First-principles data

At the PET-OMat-S (machine-learned potential) level, Ru4CoPtAl6 in P4/mmm (-0.5% biaxial strain in the (001) plane) shows a strain energy of 0.640 meV per atom and a mean biaxial stress (tension positive) of -1.529 GPa. At the HSE06+D3 level, C8H8N4O2 in P21/c (at 1.5 GPa) shows a theoretical min. direct gap of 5.638 eV. At the BEEF-vdW level, AsTaO<sub>4</sub> in Cmc2<sub>1</sub>, #36 shows a theoretical min. direct gap of 3.043 eV. According to PET-OMat-S (machine-learned potential), Sc<sub>3</sub>UCo<sub>6</sub>Ge<sub>2</sub> in P3m1, #156 (+2% biaxial strain in the (0001) plane) has a volume per atom of 14.7 A^3/atom. According to PBEsol, Ag<sub>2</sub>LiSbS<sub>4</sub> in I-42m, #121 has an average electron effective mass of 0.14 mₑ. At the PBEsol level, BaTa2Se2S4 in Cm (at 1 GPa) shows a theoretical min. direct gap of 0.906 eV. According to SevenNet-0 (machine-learned potential), Mg<sub>2</sub>Ru<sub>2</sub>O<sub>7</sub> in Fd-3m, #227 has a formation energy of -1.48 eV/atom. According to EAM (force field), gamma TiAl has a Hill shear modulus of 22.52 GPa, a VRH-averaged elastic modulus E of 61.02 GPa, a single-crystal elastic constant C11 of 137.4 GPa, a single-crystal elastic constant C12 of 42.43 GPa, a single-crystal elastic constant C13 of 55.76 GPa and a single-crystal elastic constant C33 of 72.69 GPa. Measurements on TiAl (γ, P4/mmm) find a shear modulus of 70.1 GPa and a Young's modulus of 185 GPa (298 K). At the PBEsol level, Ba<sub>2</sub>LaTaO<sub>6</sub> in C2/m, #12 (remark: doubtful) shows a m<sub>h</sub>* (harmonic average over directions) of 1.431 mₑ. According to r²SCAN, α-NbO<sub>2</sub> has a softest optical mode frequency at q = 0 (negative if unstable) of 72.18 cm^-1. According to r²SCAN, MnGe<sub>3</sub>SSe<sub>3</sub> in Cm, #8 (remark: not the ground state) has a magnetic moment of 0.62 μ_B/atom. At the HSE06 level, Y<sub>5</sub>Ti<sub>3</sub>N<sub>8</sub> in I4/mmm, #139 (C2/m order with 58% unlike pairs) shows a theoretical energy gap of 0.00 eV. At the MACE-MPA-0+D3(BJ) (machine-learned potential) level, PF<sub>3</sub> in Ama2, #40 (at 4 GPa) (remark: doubtful: it relaxed to a cell whose proportions differ from the given one's by over 8%) shows a volume per atom of 14.7 A^3/atom. According to PBEsol, InAlPBi in P3m1 has a volume per atom of 28.4 A^3/atom. According to r²SCAN, InGeSb in P63mc has a DOS within ~0.2 eV of E<sub>F</sub> of 0.393 states/eV per atom. According to EAM (force field), Ag<sub>9</sub>Cu in P4/m, #83 has a volume per atom of 16.7 A^3/atom. According to BEEF-vdW, Pd2Ni2GeSi in P4mm has a DOS within ~0.2 eV of E<sub>F</sub> of 0.175 states/eV per atom. At the HSE06 level, PbGeSi in P-3m1, #164 (+2.4% biaxial strain in the (0001) plane) (remark: doubtful) shows a strain energy of 3.612 meV per atom. According to HISS, Ni<sub>3</sub>Sb<sub>2</sub> in Ibam, #72 (+2% biaxial strain in the (001) plane) has a DOS within ~0.2 eV of E<sub>F</sub> of 0.293 states/eV per atom, a strain energy of 7.908 meV per atom and a mean biaxial stress (tension positive) of 4.069 GPa. According to PBEsol, Sn<sub>2</sub>GeSiP<sub>4</sub> in I-4, #82 has a volume per atom of 21.1 A^3/atom. According to r²SCAN, MnCr<sub>2</sub>PbSe<sub>6</sub> in R3, #146 has a formation energy of -0.63 eV/atom. At the r²SCAN level, Mg<sub>2</sub>Zn<sub>3</sub>SSe<sub>4</sub> in R3m, #160 (-1.5% biaxial strain in the (10-10) plane) shows a m<sub>h</sub>* (harmonic average over directions) of 0.446 mₑ, a strain energy of 3.628 meV per atom and a mean biaxial stress (tension positive) of -1.597 GPa. At the HSE06 level, LaScAg<sub>2</sub>Cd<sub>2</sub>P<sub>4</sub> in P3m1, #156 shows a theoretical min. direct gap of 1.433 eV. According to rVV10, CO<sub>2</sub> in P4<sub>2</sub>/mnm, #136 (started as P42/mnm) has a bulk modulus B of 10 GPa. Experimentally, CO2 (Pa-3) has a bulk modulus of 8 GPa (from measured speeds of sound). According to PET-OMat-S (machine-learned potential), HfMo5 in Cmmm (remark: without LO-TO splitting) has a highest phonon wavenumber at q = 0 (without LO–TO splitting) of 246 cm^-1. At the PBEsol+U+SOC level, KGdTe2 in R-3m (+1.5% uniaxial strain along [1-100]) shows a magnetic moment of 1.74 μ_B/atom. According to HSE06, β-MoSi2 in P6222 (-1.5% uniaxial strain along [0001]) has a theoretical energy gap of 0.52 eV. According to MACE-MPA-0 (machine-learned potential), CoSn in C2/m, #12 has a formation energy of -0.07 eV/atom. In experiments on CoSn (P6/mmm), the formation enthalpy is -7 kcal/mol (298 K). According to rev-vdW-DF2, TiSnPtS<sub>6</sub> in R3, #146 has a formation energy of -0.75 eV/atom. At the PBEsol level, K3RbMgP2 in R3m (on the lattice of K3RbCdP2) shows an average electron effective mass of 0.22 mₑ. At the PBEsol level, MnCoBi<sub>3</sub> in Cmmm, #65 (on the lattice of MnRhBi3) (remark: doubtful: it relaxed to a cell whose proportions differ from the given one's by over 8%) shows a magnetic moment of 0.77 μ_B/atom. At the PBEsol level, Ca<sub>4</sub>In<sub>4</sub>AsP<sub>3</sub> in Pm, #6 shows a volume per atom of 25.0 A^3/atom.